Computed values

## C16H30Si2 [P-1], at p = 1.5 GPa
HSE06+D3(BJ) results
remark: without LO-TO splitting
top optical phonon: 3178 cm⁻¹

## Pb5Si4C [Imm2], on the lattice of Sn5Si4C
OFR2 results
density of states within about 0.2 eV of the Fermi level: 0.367 states/eV per atom

## Pb4Sn3S6Se [Cm], uniaxial strain ∥ [010]: +2%, transverse dimensions constant
DFT (PBEsol) results
energy relative to the unstrained cell: 2.711 meV/atom
uniaxial stress, positive in tension: 1.883 GPa

## HfPd [Pmma]
CHGNet 0.3.0 (machine-learned potential) results
volume: 18.3 Å³ per atom

## Cs2HgSe2 [C2/m]
MN12-SX results
theoretical smallest direct gap: 2.083 eV
lab value: Cs2HgSe2 (Pbam): optical gap = 3.0 eV (at an unstated temperature, by diffuse reflectance, on a powder)

## TaMoCo4Al2 [P4/mmm]
DFT (PBEsol) results
volume: 12.5 Å³ per atom

## AlSc7N8 [R-3m]
DFT (r2SCAN) results
theoretical band gap: 0.43 eV

## Lu2SSe2 [C2/m], C2/m ordering
SevenNet-l3i5 (machine-learned potential) results
volume: 26.8 Å³ per atom

## Ti2TaNbNi2Ge10 [I4/mmm]
optB86b-vdW results
remark: doubtful: it includes the strain energy of another functional's geometry
energy of formation: -0.07 eV per atom

## LaRhPdSbAs [P4/nmm], -1.5% (001) biaxial strain
r2SCAN+rVV10 results
remark: doubtful
density of states within about 0.2 eV of the Fermi level: 0.396 states/eV per atom

## Hf4C3S [Cmmm]
DFT (r2SCAN) results
elastic Debye temperature: 501.9 K

## HfNi4Cd [F-43m]
DFT (r2SCAN) results
density: 11.07 g/cm³
mean distance to the nearest neighbour: 2.540 Å
lattice constant a: 6.807 Å
mean distance from the Cd site to its 16 nearest neighbours: 2.853 Å